DFT results

| Formula | Symmetry | System | Theory | Remark | Result | experiment |
|---|---|---|---|---|---|---|
| NbCoAl | I4mm, no. 107 | Hf-for-Nb substitution (HfNb), on 1 of 9 sublattice sites | DFT (PBEsol) | - | D(E) averaged from about 0.4 eV below to about 0.4 eV above E<sub>F</sub> 0.863 states/eV per atom; spin polarisation in the vicinity of the Fermi level -0.24 %; total spin magnetic moment of the cell 0.460 Bohr magnetons; max. atomic spin moment m<sub>s</sub> 0.103 Bohr magnetons | - |
| ordered GaSe<sub>0.5</sub>S<sub>0.5</sub> | R-3m, no. 166 | - | HSE06+D3(BJ) | - | calculated maximum bandgap in the neighbourhood of the Fermi energy 1.933 eV; calculated energy of the lowest unoccupied state relative to the highest occupied state 1.933 eV | - |
| PbMn<sub>2</sub>O<sub>6</sub> | P-31m, no. 162 | Al-for-Mn substitution (AlMn), on 1 of 6 sublattice sites | DFT (PBEsol) | not the ground state | D(E) averaged from about 0.4 eV below to about 0.4 eV above E<sub>F</sub> 0.300 states/eV per atom; spin polarisation in the vicinity of the Fermi level 78.56 %; total spin magnetic moment of the cell 13.81 Bohr magnetons; max. atomic spin moment m<sub>s</sub> 2.304 Bohr magnetons | - |
| γ-copper molybdate | - | Ag-for-Cu substitution (AgCu) (site 2 of 3), on 1 of 6 sublattice sites | DFT (r2SCAN) | - | total spin magnetic moment of the cell 4 Bohr magnetons; max. atomic spin moment m<sub>s</sub> 0.688 Bohr magnetons | - |
| cubic perovskite TlMnCl3 | Pm-3m | neutral Tl vacancy, 30-atom cell, from the pure elements | DFT (LDA) | doubtful: it includes the strain energy of another functional's geometry | defect formation enthalpy ΔH<sub>f</sub> 2.27 eV | - |
| CdZn<sub>5</sub>Se<sub>6</sub> | Cm, no. 8 | P-for-Se substitution (PSe) (site 1 of 6), on 1 of 18 sublattice sites | DFT (r2SCAN) | - | substitution energy 2.13 eV | - |
| ilmenite magnesium titanate | - | Sn-for-Mg substitution (SnMg), on 1 of 8 sublattice sites | HISS | - | calculated maximum bandgap in the neighbourhood of the Fermi energy 3.466 eV; calculated energy of the lowest unoccupied state relative to the highest occupied state 2.579 eV | undoped MgTiO3 (geikielite, R-3): band gap 3.7 eV |
| BaLuCuS<sub>3</sub> | Cmcm, no. 63 | - | MS0 | doubtful: it includes the strain energy of another functional's geometry | E<sub>f</sub> -1.82 eV/atom | - |
| L21 FeCo<sub>2</sub>Ga | - | - | DFT (r2SCAN) | - | calculated band gap 0.00 eV | band gap 0 eV (metallic, no gap) |
| zinc metatitanate | P-1, no. 2 | (010) slab, 9.7 Å thick film | TM | doubtful: it includes the strain energy of another functional's geometry | surface energy γ 0.65 J/m2 | - |
| Cu<sub>7</sub>Si | Fm-3m, no. 225 | neutral Cu vacancy (VCu) (next to 10 Cu and 2 Si), 32-atom supercell, Si-rich conditions | MS1 | doubtful: it includes the strain energy of another functional's geometry | defect formation enthalpy ΔH<sub>f</sub> 1.09 eV | - |
| LiVF<sub>6</sub> | C2/m, no. 12 | (010) slab, 10.8 Å thick film | CHGNet 0.3.0+D3(BJ) (machine-learned potential) | - | surface energy γ 0.20 J/m2 | - |
| NbRuGe | P-6m2, no. 187 | neutral Ru-on-Nb antisite (RuNb), calculated in a cell of 36 atoms | optB88-vdW | - | D(E) averaged from about 0.4 eV below to about 0.4 eV above E<sub>F</sub> 0.543 states/eV per atom | - |
| ordered Cs<sub>1.5</sub>Rb<sub>0.5</sub>AuP | Pm, no. 6 | neutral Au-on-Cs antisite (AuCs) (site 1 of 3), calculated in a cell of 32 atoms | DFT (r2SCAN) | - | mean outward displacement of first-shell atoms from the defect site -0.156 Å; max. displacement of host atoms 1.286 Å | - |
| CrRhNi<sub>6</sub> | P-6m2, no. 187 | Au-for-Ni substitution (AuNi) (site 1 of 2), on 1 of 18 sublattice sites | DFT (PBEsol) | - | D(E) averaged from about 0.4 eV below to about 0.4 eV above E<sub>F</sub> 1.682 states/eV per atom; spin polarisation in the vicinity of the Fermi level 15.80 %; total spin magnetic moment of the cell 8.79 Bohr magnetons; max. atomic spin moment m<sub>s</sub> 2.012 Bohr magnetons | - |
| boron arsenide | - | thin film exposing the (110) face, thickness ≈ 12 Å | DFT (PBEsol) | - | unit-cell edge length a 3.378 Å; cell length b 4.778 Å; average nearest-neighbor distance ⟨d<sub>NN</sub>⟩ 2.043 Å; distance between the outermost atomic planes 10.48 Å | - |